Task: estimate the AM05 result for B<sub>24</sub>C<sub>5</sub>As (P1) (closely spaced dopants) (remark: doubtful: the cells may differ in a second way, such as a distortion that only some of them made, so their differences needn't come from the stated change).
Answer: calculated largest energy gap near the Fermi level 1.154 eV and calculated gap between the highest occupied and lowest unoccupied levels 0.484 eV

Task: estimate the DD-PBE0 result for CuInTe<sub>2</sub> (copper indium telluride) (I-42d).
Answer: calculated largest energy gap near the Fermi level 0.560 eV and calculated gap between the highest occupied and lowest unoccupied levels 0.560 eV
In the lab, it shows a band gap of 1.06 eV.

Q: What does MS1 give for Se substituting for Br (next to 2 Tl) in Cs2Tl3Br5 (C2/m) (1 in 15)?
A: The calculated largest energy gap near the Fermi level is 1.976 eV and the calculated gap between the highest occupied and lowest unoccupied levels is 0.594 eV.

Task: estimate the HSE06 hybrid DFT result for Si substituting for Ga (site 1 of 2) in AgAuGa2Se4 (I-4) (1 in 10).
Answer: calculated largest energy gap near the Fermi level 0.928 eV and calculated gap between the highest occupied and lowest unoccupied levels 0.000 eV

Task: estimate the DD-RSH-CAM result for a Tl-on-Al substitution in MgTiIrAl (F-43m) (x_Tl = 12.5%).
Answer: calculated largest energy gap near the Fermi level 1.259 eV and calculated gap between the highest occupied and lowest unoccupied levels 1.259 eV

Task: estimate the HSEsol result for a P-on-N substitution in CuNO<sub>3</sub> (copper(I) nitrate) (R-3c) (substituted fraction x = 1/8).
Answer: calculated largest energy gap near the Fermi level 1.344 eV and calculated gap between the highest occupied and lowest unoccupied levels 1.344 eV

Task: estimate the r2SCAN meta-GGA result for AgCo<sub>2</sub>GaF<sub>8</sub> (Cmmm) (remark: not the ground state).
Answer: calculated largest energy gap near the Fermi level 1.340 eV and calculated gap between the highest occupied and lowest unoccupied levels 1.340 eV

Task: estimate the HSE06 hybrid DFT result for a neutral Si-on-Ge antisite defect (site 1 of 2) in GeSi<sub>5</sub> (R3) (48-atom simulation cell).
Answer: calculated largest energy gap near the Fermi level 0.937 eV and calculated gap between the highest occupied and lowest unoccupied levels 0.937 eV

Task: estimate the GW (G0W0 from r²SCAN) result for a neutral Ga-on-Al antisite defect in ScGa<sub>3</sub>Al<sub>2</sub>N<sub>6</sub> (P-4m2) (48-atom simulation cell).
Answer: calculated largest energy gap near the Fermi level 3.732 eV and calculated gap between the highest occupied and lowest unoccupied levels 3.732 eV

Q: What does WC give for a W-on-Ga substitution in Ga<sub>2</sub>S<sub>2</sub>Te (I4<sub>1</sub>md) (substituted fraction x = 1/16) (remark: doubtful)?
A: The calculated largest energy gap near the Fermi level is 0.832 eV.

Task: estimate the r²SCAN0 result for a S-on-O substitution (5-fold site) in 6H-Ba<sub>3</sub>SrTa<sub>2</sub>O<sub>9</sub> (substituted fraction x = 1/18).
Answer: calculated largest energy gap near the Fermi level 5.241 eV and calculated gap between the highest occupied and lowest unoccupied levels 5.241 eV

Q: What does MGGAC give for a Ge-on-Se substitution (4-fold site) in Bi<sub>2</sub>Se<sub>3</sub>O<sub>10</sub> (C2/c) (substituted fraction x = 1/6)?
A: The calculated largest energy gap near the Fermi level is 3.535 eV and the calculated gap between the highest occupied and lowest unoccupied levels is 0.496 eV.

Task: estimate the PBE0+SOC result for a Na-on-Cu substitution (site 2 of 2) in kesterite Cu<sub>2</sub>ZnGeTe<sub>4</sub> (substituted fraction x = 1/8) (remark: doubtful).
Answer: calculated largest energy gap near the Fermi level 1.240 eV

Q: What does RS-DDH give for a Mg-on-Al substitution (site 1 of 3) in Al<sub>7</sub>NAs<sub>6</sub> (R3) (substituted fraction x = 1/21)?
A: The calculated largest energy gap near the Fermi level is 1.474 eV and the highest spin magnetic moment among all atomic sites is 0.065 Bohr magnetons.

Task: estimate the DD-RSH-CAM result for Cs<sub>3</sub>HSe<sub>2</sub>O<sub>8</sub> phase III.
Answer: calculated largest energy gap near the Fermi level 9.304 eV and calculated gap between the highest occupied and lowest unoccupied levels 9.304 eV

Q: What does TM give for In<sub>2</sub>AlAs<sub>2</sub>Sb (Cm)?
A: The calculated largest energy gap near the Fermi level is 0.329 eV and the calculated gap between the highest occupied and lowest unoccupied levels is 0.329 eV.